Computed values

At the HSE06 hybrid DFT level, rutile TiO2 (P42/mnm, No. 136) (remark: of the electrons alone, at long wavelengths) shows a refractive index of 2.45 and a birefringence of 0.215. In the lab, it shows a refractive index of 2.903 (rutile, at 589 nm, higher of two principal indices) and a size of the birefringence of 0.287 (rutile, visible).
At the vdW-DF3-opt2 level, trigonal Ca1 H2 O2 (P-3m1, No. 164) shows a ΔH_f of -2.01 eV per atom. Experimentally, it has a formation enthalpy of -986.1 kJ/mol (298.15 K, assessed experimental reference value).
According to MACE-MPA-0 (a learned potential that was trained on PBE), at its own relaxed structure and not DFT's, tetragonal strontium oxide (SrO2) (I4/mmm, No. 139) has a ΔH_f of -1.82 eV per atom. In experiments on SrO2 (I4/mmm), the formation enthalpy is -153.6 kcal/mol (298 K).
According to HSE06 hybrid DFT, cubic CePt2 intermetallic (Fd-3m, No. 227) (remark: in its own antiferromagnetic order) has a net spin moment of 0.00 Bohr magnetons per atom.
At the HSE06 hybrid DFT level, rock-salt NaI (remark: without LO-TO splitting) shows a top zone-centre optical mode of 106 1/cm. In experiments on NaI (Fm-3m), the highest zone-centre phonon is 115 cm⁻¹ (film, far-infrared transmission).
According to vdW-DF2, orthorhombic Ba3 Er2 P4 S16 (Pbcn, No. 60) (remark: 4f levels left out) has a computed direct gap E_g^dir of 2.22 eV.
At the PBE+D3 level, marcasite-type OsP2 (Pnnm, No. 58) shows a ΔH_f of -0.61 eV per atom. Measurements on it find a formation enthalpy of -31.5 kcal/mol (298 K).
At the r2SCAN meta-GGA level, cubic GaP (remark: of the electrons alone, at long wavelengths) shows a refractive index of 3.03. Experiment gives it a refractive index of 3.02.
At the BLYP level, LiNiPO4 (Pnma) shows a computed electronic band gap of 1.45 eV. Experimentally, it has an optical gap of 5.1 eV (powder, main absorption edge in diffuse reflectance).
According to PBE+D3, tetragonal LiYF4 has a highest zone-center phonon frequency with LO-TO splitting of 570 1/cm.
According to r2SCAN meta-GGA, monoclinic Ba2 Cu1 O6 Te1 (C2/m, No. 12) has an E_coh of 4.73 eV per atom.
At the vdW-DF3-opt2 level, ceria (CeO2) (remark: without LO-TO splitting) shows a top zone-centre optical mode of 431 1/cm. Experimentally, CeO2 (Fm-3m) has a highest zone-centre phonon of 465 cm⁻¹ (fluorite).
At the B3LYP level, monoclinic gold chloride (AuCl3) (P21/c, No. 14) (remark: it relaxed far from the starting structure) shows a computed electronic band gap of 3.13 eV.
At the vdW-DF2 level, beta-Ga2O3 shows a second-order elastic constant C33 of 284 GPa, a second-order elastic constant C44 of 33.6 GPa and a second-order elastic constant C66 of 84.4 GPa.
At the B3LYP level, rock-salt LiBr (Fm-3m) shows a computed direct gap E_g^dir of 6.43 eV. As measured, it has a band gap of 7.6 eV.
According to RPBE, orthorhombic yttrium telluride (YTe3) (Cmcm, No. 63) (remark: it relaxed far from the starting structure) has a volume per atom of 36.5 Å3/atom.
At the r2SCAN meta-GGA level, alpha-GeSe shows a cell parameter a of 11.190 Å, a lattice constant b of 3.787 Å and a lattice parameter c of 4.677 Å. When GeSe (Pnma) is measured, a = 10.818, b = 3.833, c = 4.388 Å (powder XRD, on the paper's own axes).
According to DFT (PBEsol), cubic ruthenium manganese germanide (Ru2MnGe) (Fm-3m, No. 225) has a ΔH_f of -0.23 eV per atom.
According to LAK, rock-salt LiF has a volume per atom of 8.0 Å3/atom. As measured, it has a volume of 8.17 Å³/atom (diffraction).
At the AM05 level, spinel HgCr2S4 shows a volume per atom of 18.8 Å3/atom.
According to r²SCAN+D4, perovskite YFeO3 has a cell parameter a of 5.591 Å, a lattice constant b of 7.583 Å and a lattice parameter c of 5.258 Å. As measured, it has a = 5.591, b = 7.605, c = 5.283 Å (orthorhombic perovskite, 300 K, Pnma setting, powder XRD, on the paper's own axes).
According to HISS, orthorhombic barium mercury selenide (BaHgSe2) (Pmc21, No. 26) (r2SCAN+rVV10 optimized structure) has a computed electronic band gap of 1.83 eV. Measurements on it find a band gap of 1.56 eV (optical diffuse reflectance spectroscopy).
At the revTPSS level, hexagonal Ti2Ga intermetallic (P63/mmc, No. 194) shows a net spin moment of 0.00 Bohr magnetons per atom.
At the r²SCANh level, EuCdGeS4 (Ama2) (on the r2SCAN structure) shows a computed direct gap E_g^dir of 1.37 eV. In the lab, it shows a band gap of 2.5 eV.
At the RPBE level, 1T-NiTe2 (P-3m1, No. 164) shows a sound velocity, longitudinal of 2.72 km/s, a transverse acoustic velocity of 1.43 km/s and a Debye temp. of 143 K.
According to DFT (PBE), CuAl2-type Fe2B has a cell parameter a of 5.048 Å and a lattice parameter c of 4.232 Å. In the lab, it shows a = 5.109, c = 4.248 Å (CuAl2 type).
At the vdW-DF2 level, rock-salt CaSe (Fm-3m, No. 225) shows a volume per atom of 27.7 Å3/atom.
At the r²SCANh level, cubic ScNi intermetallic (Pm-3m, No. 221) shows a volume per atom of 15.5 Å3/atom. In experiments on it, the volume is 15.94 Å³/atom (diffraction).
According to r2SCAN meta-GGA, half-Heusler TiCoSb (F-43m, No. 216) has a site-resolved spin magnetic moment of Ti of 0.00 μ_B and a site-resolved spin magnetic moment of Co of 0.00 μ_B.
According to BEEF-vdW, hematite (Fe2O3) has an incompressibility of 168 GPa. Measurements on Fe2O3 (R-3c) find a bulk modulus of 227 GPa.
According to r²SCAN+D4, cubic barium zinc tungsten oxide (Ba2ZnWO6) (Fm-3m, No. 225) has a cell parameter a of 8.107 Å. In the lab, Ba2ZnWO6 (Fm-3m) shows a = 8.116 Å.
At the r²SCANh level, Sr(N3)2 (Fddd) shows an optical permittivity ε_opt of 2.78.